At the DFT (r2SCAN) level, orthorhombic KSbTeO6 (Imma) shows a volume of 14.5 Å³/atom. At the DFT (r2SCAN) level, triclinic Cs2KOsO6 (P1) shows a volume of 24.3 Å³/atom. At the r2SCAN+rVV10 level, cubic ThOsO4Cl4 (F-43m) shows a volume of 31.8 Å³/atom. At the DFT (r2SCAN) level, monoclinic Ra2LaBiO6 (C2/m) shows a volume of 17.6 Å³/atom. According to DFT-PBE, ZrGa4 (I4/mmm) has a volume of 18.1 Å³/atom. According to DFT (r2SCAN), tetragonal Ba3Pd2Ag4Ge6 (I4/mmm) has a volume of 22.4 Å³/atom. According to DFT (r2SCAN), cubic PrPd3Te4 (Pm-3n) has a volume of 26.9 Å³/atom. At the DFT (r2SCAN) level, γ-P3N5 (Imm2) shows a volume of 9.7 Å³/atom. When it is measured, the volume is 9.25 Å³/atom (diffraction). According to DFT (r2SCAN), monoclinic NbSeBr (C2/m) has a volume of 25.6 Å³/atom. At the r2SCANh level, monoclinic ThTeO4 (P2/c) shows a volume of 14.4 Å³/atom. At the hybrid DFT (HSE06) level, orthorhombic La3SbO4Cl4 (Pmm2) shows a volume of 19.4 Å³/atom. At the DFT (r2SCAN) level, orthorhombic DyRhGe2 (Immm) shows a volume of 18.7 Å³/atom. At the r2SCAN+rVV10 level, tetragonal CsCuCoS2 (I-4m2) shows a volume of 21.4 Å³/atom. At the r2SCAN+rVV10 level, Tl4CaTe3 (I4/mcm) shows a volume of 31.8 Å³/atom. At the DFT-PBE level, hexagonal Li4OI2 (P-6) shows a volume of 21.7 Å³/atom. According to DFT (r2SCAN), CsAuHg (Imm2) has a volume of 32.4 Å³/atom.